Computed values

With r2SCAN, we obtain for Co$_{5}$Ir$_{2}$ (C2/m) a magnetic moment of 1.66 μB per atom. Calculations on Ca4YTe5 (I4/mmm) with r2SCAN+rVV10 yield a magnetic moment of 0.00 μB per atom. Calculations on TiTaRu2 (Fm-3m) with r2SCAN yield a magnetic moment of 0.00 μB per atom. With r2SCAN+rVV10, we obtain for HgIn$_{4}$Te$_{2}$Se (P2/m) a magnetic moment of 0.00 μB per atom. With r2SCAN, we obtain for clinopyroxene NaGe$_{2}$VO$_{6}$ a magnetic moment of 0.00 μB per atom. With r2SCAN, we obtain for Mg$_{3}$HfPt$_{4}$ (Pmma) a magnetic moment of 0.00 μB per atom. With r2SCAN+rVV10, we obtain for Sr$_{3}$HoRhO$_{6}$ (R$\bar{3}$c) (remark: 4f moments left out) a magnetic moment of 0.00 μB per atom. With PBEsol, we obtain for Zr3TiN4 (R-3m) a magnetic moment of 0.00 μB per atom. With r2SCAN, we obtain for YCo$_{3}$ (Cmcm) a magnetic moment of 1.05 μB per atom. Experiment gives YCo3 (R-3m) a net moment of 0.45 μB/atom (by vibrating-sample magnetometry, on a powder). Calculations on Ba$_{2}$ZnAs$_{2}$ (Ibam) with HSE06 yield a magnetic moment of 0.00 μB per atom. With r2SCAN+rVV10, we obtain for InSb$_{3}$Se$_{6}$ (R3m) a magnetic moment of 0.00 μB per atom. With r2SCANh, we obtain for PbAl$_{2}$O$_{5}$ (Cmcm) a magnetic moment of 0.00 μB per atom. With r2SCAN, we obtain for SrPb$_{3}$ (Pm$\bar{3}$m) a magnetic moment of 0.00 μB per atom. Calculations on Ac$_{5}$Sb$_{4}$Te (Immm) with r2SCAN+rVV10 yield a magnetic moment of 0.00 μB per atom. With HSE06, we obtain for CsPt$_{2}$S$_{3}$ (R$\bar{3}$m) a magnetic moment of 0.00 μB per atom. With r2SCAN+U, we obtain for RaCu(AsO4)F (P212121) (remark: the magnetic order is undecided) a magnetic moment of 0.12 μB per atom. With r2SCAN, we obtain for monoclinic LuP3O9 (Cc, No. 9) a magnetic moment of 0.00 μB per atom. With HSE06, we obtain for Cu$_{2}$HgSnSe$_{3}$S (Cm) a magnetic moment of 0.00 μB per atom. Calculations on CuScS$_{2}$ (P3m1) with r2SCAN yield a magnetic moment of 0.00 μB per atom. Calculations on In$_{2}$AsP (P$\bar{4}$m2) with HSE06 yield a magnetic moment of 0.00 μB per atom. With HSE06, we obtain for MgHg4Te5 (I-4m2) a magnetic moment of 0.00 μB per atom. Calculations on Mg$_{2}$IrSn (F$\bar{4}$3m) with r2SCAN yield a magnetic moment of 0.00 μB per atom. With HSEsol, we obtain for Ba$_{2}$CdAsP (Cmc2$_{1}$) a magnetic moment of 0.00 μB per atom. With PBE0, we obtain for MgV$_{2}$O$_{5}$ (Cmcm) a magnetic moment of 0.00 μB per atom.